First-principles data

| compound | symmetry | method | volume [A^3/atom] | observed |
|---|---|---|---|---|
| LiCrV2O4 | Cmmm | r²SCAN+U | 10 | - |
| NaCuTe | P4/nmm | PBE | 23 | volume = 22.73 Å³/atom (diffraction) |
| LuPt | Pnma | r2SCAN | 21 | - |
| Tl2MgO4 | Imma | r2SCAN | 14 | - |
| CaMn4O5 | I-4 | r²SCAN+U | 14 | - |
| SnBr2 | P4322 | r²SCAN+rVV10 | 35 | - |
| Al(OH)F2 | C2/m | r2SCAN | 11 | - |
| Ba2LaO2(AsO4) | Amm2 | HSE06 | 17 | - |